Simulation summary

Calculations on IrTiHf (space group Imma) with GAM yield a formation energy of -0.65 eV/atom. With PBEsol, we obtain for Al2SeS (space group Cmmm) (superlattice with 3/3 periodicity) a formation energy of -0.66 eV/atom. Calculations on yttrium indate (YInO3) (space group P63/mmc) with LDA (remark: doubtful: it includes the strain energy of another functional's geometry) yield a formation energy of -2.93 eV/atom. As measured, TaCr2 (Fd-3m) has a formation enthalpy of -27 kJ/mol (at 298 K, from earlier thermochemical measurements). With MS2, we obtain for TaCr2 (space group Fd-3m) (remark: doubtful: it includes the strain energy of another functional's geometry) a formation energy of 0.03 eV/atom.